First-principles data

According to SevenNet-l3i5 (machine-learned potential), ClNOY2 [P3m1] (remark: without LO-TO splitting) has a maximum zone-center phonon frequency (no LO-TO splitting) of 526 1/cm. At the MACE-MPA-0 (machine-learned potential) level, MnRhZn6 [Fm-3m] (remark: without LO-TO splitting) shows a maximum zone-center phonon frequency (no LO-TO splitting) of 220 1/cm. According to AM05, Cl2HK [R-3m] (remark: without LO-TO splitting) has a maximum zone-center phonon frequency (no LO-TO splitting) of 967 1/cm. According to SevenNet-0+D3(BJ) (machine-learned potential), CClN [R3m] (remark: without LO-TO splitting) has a maximum zone-center phonon frequency (no LO-TO splitting) of 2276 1/cm. In experiments on CClN (Pmmn), the highest zone-centre phonon is 2210 cm⁻¹ (polycrystal, 78 K, Raman).